First-principles data

Q: What does GW (G0W0 from r2SCAN) give for CaCu$_2$O$_2$ (space group I4$_1$/amd)?
A: The calculated band gap is 1.91 eV.

Task: estimate the DFT-LDA result for Hf$_2$Zr$_2$C$_2$SeS (space group P$\bar{6}$m2) (ordered P$\bar{6}$m2 structure with 37% unlike-atom pairs).
Answer: calculated band gap 0.00 eV

Task: estimate the optB88-vdW result for LaAuO2 (space group Pnnm) (+1.5% biaxial strain in the (010) plane, other dimensions held).
Answer: energy relative to the unstrained cell 4.857 meV/atom and mean in-plane stress, positive in tension 2.829 GPa

Task: estimate the r²SCAN result for La$_2$FeIr$_4$Pb$_3$ (space group P$\bar{4}$m2).
Answer: formation energy -0.23 eV/atom

Q: What does TASK give for Ta$_5$W$_3$ (space group P4/mmm) (ε_[001] = -1.6%, uniaxial)?
A: The density of states within about 0.2 eV of the Fermi level is 0.815 states/eV per atom.

Q: What does r²SCAN give for Co6PtNi5 (space group Immm)?
A: The volume is 11.1 Å³/atom.

Q: What does DFT-LDA give for Ge$_2$SSe$_3$ (space group Cm) (remark: doubtful: it includes the strain energy of another functional's geometry)?
A: The formation energy is -0.20 eV/atom.

Q: What does PET-OMat-S (machine-learned potential) give for Y$_2$VCo$_2$ (space group Immm)?
A: The shear modulus (Hill average) is 37.83 GPa, the Young's modulus (Hill average) is 99.40 GPa, the Poisson's ratio (Hill average) is 0.314, the longitudinal speed of sound in a polycrystal is 4.715 km/s, the transverse speed of sound in a polycrystal is 2.456 km/s and the elastic Debye temperature is 310.2 K.

Task: estimate the HSE12s result for LuZn$_2$SbO$_6$ (space group R3).
Answer: calculated smallest direct gap 4.508 eV and hole mass (harmonic mean over directions) 3.004 m_e

When HfO2 (P21/c) is measured, the volume is 11.53 Å³/atom (diffraction).
Task: estimate the PET-MAD-S 1.6 (machine-learned potential) result for cotunnite HfO$_2$.
Answer: volume 9.9 Å³/atom

Task: estimate the SevenNet-l3i5 (machine-learned potential) result for Cr$_2$B$_3$ (space group Cmcm) (ε_[010] = +0.5%, uniaxial).
Answer: energy relative to the unstrained cell 0.212 meV/atom and uniaxial stress, positive in tension 1.727 GPa

Task: estimate the GGA-PBEsol result for CaRuNi$_3$O$_8$ (space group R$\bar{3}$m).
Answer: net magnetic moment 0.12 μB/atom

Q: What does GGA-PBEsol give for WSi (space group P2$_1$3) (ε_[111] = +4.5%, uniaxial)?
A: The volume is 14.6 Å³/atom.

Q: What does GGA-PBEsol give for Ag$_5$Al$_6$ (space group Immm)?
A: The volume is 16.8 Å³/atom.

Task: estimate the SCC-DFTB+LJ (tight binding) result for C28H14O6 (space group P21/c) (at 2 GPa).
Answer: calculated band gap 1.20 eV

Task: estimate the PBEsol+DMFT result for AuCu$_2$GaS$_4$ (space group P1).
Answer: largest lasting moment of a d shell in the paramagnet 0.018 μB, largest instantaneous moment of a d shell 0.429 μB and mass enhancement of the quasiparticles 1.006

Task: estimate the PET-OMAD-S (machine-learned potential) result for Hf$_3$Si$_3$N$_8$ (space group R3).
Answer: volume 11.6 Å³/atom

Task: estimate the MS1 result for MgGa$_2$SnN$_4$ (space group Amm2) (remark: doubtful: it includes the strain energy of another functional's geometry).
Answer: energy relative to the I-42m order 59.23 meV/atom

Q: What does optB88-vdW give for HfFe4Zr (space group F-43m) (remark: doubtful: it includes the strain energy of another functional's geometry)?
A: The formation energy is -0.31 eV/atom.

Task: estimate the r²SCAN result for NiPdZn$_{10}$ (space group Imm2) (ε_[010] = +1.5%, uniaxial).
Answer: density of states within about 0.4 eV of the Fermi level 0.275 states/eV per atom, energy relative to the unstrained cell 1.322 meV/atom and uniaxial stress, positive in tension 2.137 GPa

Q: What does DFT-LDA give for half-Heusler YNiSb (ε$_{biax}$ = -0.8% in the (001) plane)?
A: The calculated band gap is 0.28 eV.

Q: What does HSE give for KMgBiI$_6$ (space group P312)?
A: The calculated band gap is 3.60 eV.

Q: What does HSE give for PbGeAs$_2$ (space group P$\bar{4}$m2)?
A: The calculated band gap is 0.00 eV.

Q: What does r2SCAN+D3(BJ) give for KSbI4 (space group C2/m)?
A: The hole mass (harmonic mean over directions) is 0.639 m_e, the shear modulus (Hill average) is 6.41 GPa, the Young's modulus (Hill average) is 16.23 GPa and the Poisson's ratio (Hill average) is 0.265.